Simulation summary

Mg₂CdZnTe₄ (Pm); DFT (PBE); bulk elastic modulus 36 GPa
Ge₃Si₇ (R3m); Tersoff (force field); bulk elastic modulus 91 GPa
Hg₂Cd₂SeSTe₂ (Pmm2); Stillinger-Weber (force field); bulk elastic modulus 49 GPa
ZnO (P6₃mc); r2SCAN meta-GGA; bulk elastic modulus 150 GPa; vs measured: ZnO (wurtzite, P63mc): bulk modulus = 143 GPa
body-centered cubic Mo; DFT (PBEsol); bulk elastic modulus 282 GPa; vs measured: bulk modulus = 273 GPa (bcc)
Ga₂SeTe₂ (R3̄m); rev-vdW-DF2; bulk elastic modulus 41 GPa; vs measured: Ga2SeTe2 (defect zincblende, periodic 2D vacancy structures, F-43m): bulk modulus = 45 GPa (powder, 300 K, high-pressure X-ray diffraction in diamond anvil cell)
Sn (P6₃/mmc); DFT (PBE); bulk elastic modulus 35 GPa; vs measured: Sn (β, I41/amd): bulk modulus = 58.2 GPa (293 K)
Sc3YIn2N6 (C2/m); PET-OMAD-S (machine-learned potential); bulk elastic modulus 185 GPa
Cs2InScBr6 (Fm-3m); DFT (PBE); bulk elastic modulus 20 GPa
delta′-NbN (P63/mmc), started as P63/mmc; DFT (PBE); bulk elastic modulus 316 GPa; vs measured: NbN (hexagonal epsilon-NbN, P63/mmc): bulk modulus = 373.3 GPa (ceramic, 300 K, ultrasonic interferometry)
Ba2PbSn3O9 (P4/mmm); DFT (PBE); bulk elastic modulus 138 GPa
TaCoCu (Imma); EAM (force field); bulk elastic modulus 175 GPa